LDA run on Ag3 Al1 Ga1 Sr1 (P6_3/mmc, no. 194) (remark: doubtful: it includes the strain energy of another functional's geometry) finished: formation energy = -0.26 eV per atom
SevenNet-l3i5 (machine-learned potential) run on Hf1 O6 Pt1 Sr2 (C2/m, no. 12), under biaxial strain of +1.5% in the (001) plane finished: volume = 13.5 Å³ per atom
r2SCAN+rVV10 run on ZnSiO3 ilmenite finished: volume = 8.9 Å³ per atom [lab value: ZnSiO3 (C2/c): volume 11.05 Å³/atom (diffraction)]
r2SCAN+rVV10 run on Pb1 S1 Se1 Sn1 (P2/m, no. 10), -1% uniaxial deformation along [100] finished: volume = 26.5 Å³ per atom